compound  space group  functional  volume [Å³ per atom]  measured
NaCsS  No. 187  PET-OMAD-S (machine-learned potential)  31.2  NaCsS (P4/nmm): volume = 30.43 Å³/atom (diffraction)
Al4P3Sb  I-42m  GGA-PBEsol  22.3  -